At the rigid-ion Morse (force field) level, SnSi3O8 [C2/m] (at 9 GPa) shows a volume of 9 Å³/atom.
According to DFT (PBEsol), SnGe4Te5 [I4/mmm] (at p = 2 GPa) has a volume of 27 Å³/atom.
According to PET-OMat-S (machine-learned potential), ZrPdGe2 [Pmc21] has a volume of 18 Å³/atom.
At the DFT (PBEsol) level, Cs4Si3S3 [Fmm2] shows a volume of 34 Å³/atom.
At the SevenNet-0 (machine-learned potential) level, WMoO6 [P21] shows a volume of 14 Å³/atom.
According to DFT (PBEsol), palladium silicide [P63/mmc] (at p = 4.5 GPa) has a volume of 14 Å³/atom. In the lab, Pd2Si (P-62m) at ambient pressure shows a volume of 13.94 Å³/atom (diffraction).
According to rigid-ion Morse (force field), MgZn5O6 [C222] (-3% uniaxial strain along [001]) has a volume of 12 Å³/atom.
At the DFT (PBEsol) level, Hf5Ga3 [P63/mcm] shows a volume of 19 Å³/atom. When it is measured, the volume is 19.48 Å³/atom (diffraction).
At the DFT (PBEsol) level, MoCoNi [I4mm] shows a volume of 12 Å³/atom.
According to SevenNet-0 (machine-learned potential), Sc2InGaO6 [Cm] (Cm order with 57% unlike pairs) has a volume of 13 Å³/atom.
At the PET-OMat-S (machine-learned potential) level, zinc-blende ZnS [F-43m] shows a volume of 20 Å³/atom. In experiments on ZnS (F-43m), the volume is 19.78 Å³/atom (diffraction).
At the DFT (PBE) level, Ga2PAs [P3m1] shows a volume of 22 Å³/atom.
According to MS2, B1 hafnium nitride has a volume of 11 Å³/atom. Experiment gives HfN (Fm-3m) a volume of 11.53 Å³/atom (diffraction).
According to DFT (PBE), YSc5In2N8 [R3m] has a volume of 12 Å³/atom.
According to DFT-LDA, SnPtS4 [P3m1] has a volume of 20 Å³/atom.
According to DFT (PBE), SnSiO4 [Pmmm] (at p = 10 GPa) has a volume of 10 Å³/atom.